According to GGA-PBEsol, Mo4AlS8 (I-4m2, No. 119) (remark: doubtful: the cell isn't fully relaxed) has a V/N of 17 Å³/atom. Experiment gives Mo4AlS8 (F-43m) a volume of 17.65 Å³/atom (diffraction).